Calculated properties

Measurements on Ag2O (Pn-3m) find a highest zone-centre phonon of 540 cm⁻¹ (powder, 300 K, far-infrared absorption). According to PET-OMAD-S (machine-learned potential), cuprite-type Ag2O (remark: without LO-TO splitting) has a highest optical phonon frequency at Γ of 561 cm⁻¹.